Task: estimate the HSE06@PBE result for elpasolite cesium lithium yttrium chloride (Fm-3m, #225).
Answer: theoretical band gap 6.56 eV
Experimentally, it has a band gap of 7.5 eV (estimate from optical spectroscopy).

Task: estimate the PET-OMat-S (machine-learned potential) result for Ca2Ge (Fm-3m) (+4.5% biaxial strain in the (001) plane).
Answer: energy relative to the unstrained cell 31.25 meV/atom and mean in-plane stress, positive in tension 3.386 GPa

Q: What does revPBE give for CsH2SbO4 (P21, #4) (-0.75% biaxial strain in the (001) plane)?
A: The volume is 19.6 Å³ per atom.

Task: estimate the GW (G0W0@PBE) result for AlGa3N4 (P3m1, #156) (-2.25% uniaxial strain along [11-20]).
Answer: theoretical smallest direct gap 3.524 eV
Experimentally, AlGa3N4 (alloy, P63mc) has a band gap of 3.95 eV (film, 106 nm, 300 K, spectroscopic ellipsometry).

Task: estimate the GFN1-xTB (tight binding) result for titanium mononitride (+1.2% biaxial strain in the (001) plane).
Answer: energy relative to the unstrained cell 3.734 meV/atom and mean in-plane stress, positive in tension 4.299 GPa

Q: What does DFT (PBEsol) give for a 2D sheet of ZnSiCl6?
A: The electron affinity is 3.63 eV.

Q: What does PET-MAD-S 1.6 (machine-learned potential) give for In3AlSb3As (R3m)?
A: The bulk modulus is 48 GPa.

Task: estimate the DFT (LDA) result for IrPb (P6/mmm, #191).
Answer: density of states within about 0.2 eV of the Fermi level 0.397 states/eV per atom

Q: What does DFT (LDA) give for ScAlN2 (P-6m2) (+4.5% shear strain between [1-100] and [0001])?
A: The lowest optical phonon at the zone centre (negative if imaginary) is -61.95 cm⁻¹ and the mean electronic relative permittivity is 6.293.

Task: estimate the DFT (r2SCAN) result for RuCoAl2 (P4/mmm, #123) (+2% uniaxial strain along [110]).
Answer: theoretical band gap 0.00 eV

Task: estimate the DFT (PBEsol) result for K2MgHfO4 (C2/m, #12) (-2% uniaxial strain along [001]).
Answer: longest distance from K to its first shell of neighbours 2.687 Å and mean transverse strain 0.432 %

Q: What does DFT (PBE) give for RbHgCl3 (Pm-3m, #221)?
A: The volume is 30.8 Å³ per atom.

Task: estimate the HSE06@PBE result for defect chalcopyrite zinc gallium sulfide (I-4, #82) (-0.5% uniaxial strain along [100]).
Answer: theoretical smallest direct gap 3.462 eV

Task: estimate the GW (G0W0@PBE) result for Mg2ZnO3 (P-3m1, #164) (-2% uniaxial strain along [0001]).
Answer: theoretical band gap 5.17 eV

Task: estimate the PBE+D3(BJ) result for WPI (P-6m2).
Answer: volume 19.5 Å³ per atom

Q: What does DFT (PBE) give for HfWMoC2 (R3m)?
A: The density of states within about 0.2 eV of the Fermi level is 0.685 states/eV per atom, the Drude plasma energy (mean over directions) is 4.685 eV, the Drude plasma energy (in the basal plane) is 4.684 eV, the Drude plasma energy (along c) is 4.686 eV, the resistivity times mean free path, ρλ (mean over directions) is 9.379 10⁻¹⁶ Ω m² and the resistivity times mean free path, ρλ (in the basal plane) is 9.155 10⁻¹⁶ Ω m².

Q: What does DFT (PBE) give for RuNiAl4 (R-3m)?
A: The formation energy is -0.37 eV per atom.

Q: What does DFT (PBE) give for Ni3Au2Cd3 (Pmmm, #47) (+0.8% biaxial strain in the (001) plane)?
A: The volume is 16.1 Å³ per atom.

Q: What does DFT (PBEsol) give for disilicon dinitride oxide (Cmc21, #36) (-0.8% biaxial strain in the (001) plane)?
A: The volume is 11.8 Å³ per atom.
When unstrained Si2N2O (Cmc21) is measured, the volume is 11.76 Å³/atom (diffraction).

Q: What does Stillinger-Weber (force field) give for Zn5SSe3Te (Imm2, #44) (-0.8% biaxial strain in the (001) plane)?
A: The volume is 23.3 Å³ per atom.

Q: What does DFT (PBE) give for B1 lead sulphide (started as rocksalt)?
A: The volume is 27.5 Å³ per atom.
Experiment gives it a volume of 26.15 Å³/atom (diffraction).

Task: estimate the DFT (PBEsol) result for molybdenum monocarbide (P63/mmc, #194).
Answer: volume 11.8 Å³ per atom

Task: estimate the DFT (PBEsol) result for RuCo (P3m1, #156).
Answer: formation energy 0.13 eV per atom

Q: What does DFT (PBEsol) give for Zr3Al (Pm-3n, #223)?
A: The density of states within about 0.2 eV of the Fermi level is 1.104 states/eV per atom, the shear modulus (Hill average) is 51.13 GPa, the Young's modulus (Hill average) is 132.1 GPa, the elastic constant C11 is 192.9 GPa, the elastic constant C12 is 62.55 GPa and the elastic constant C44 is 43.43 GPa.
Experiment gives Zr3Al (L1_2, Pm-3m) a Young's modulus of 135 GPa.

Q: What does DFT (PBEsol) give for caesium hexafluorosilicate (Fm-3m, #225) (on the lattice of Cs2GeF6)?
A: The static dielectric constant is 6.4.

Q: What does DFT (PBE) give for Ba2CaHf3O9 (P4/mmm)?
A: The volume is 14.5 Å³ per atom.

Q: What does PBE+D3 give for a 2D sheet of Bi2Te2Se (remark: doubtful)?
A: The electron affinity is 4.42 eV.

Task: estimate the GFN1-xTB (tight binding) result for NbWS4 (Cm).
Answer: volume 16.3 Å³ per atom

Q: What does EAM (force field) give for FePtPdNi (P2/m, #10) (+1.5% uniaxial strain along [100])?
A: The energy relative to the unstrained cell is 1.235 meV/atom and the uniaxial stress, positive in tension is 2.078 GPa.

Q: What does DFT (PBEsol) give for PbGeSiN4 (Pm) (on the lattice of SnGeSiN4) (remark: doubtful)?
A: The hole mass (harmonic mean over directions) is 1.438 m_e.

Task: estimate the DFT (PBEsol) result for La2RuAlO6 (Fm-3m).
Answer: largest spin moment on one atom 0.464 μB, density of states within about 0.2 eV of the Fermi level 0.386 states/eV per atom and spin polarisation near the Fermi level -32.63 %

Task: estimate the WC result for gamma-CuI (F-43m) (at 4 GPa).
Answer: theoretical smallest direct gap 1.183 eV
Experiment gives CuI (sphalerite, F-43m) at ambient pressure a band gap of 2.95 eV (298 K, direct).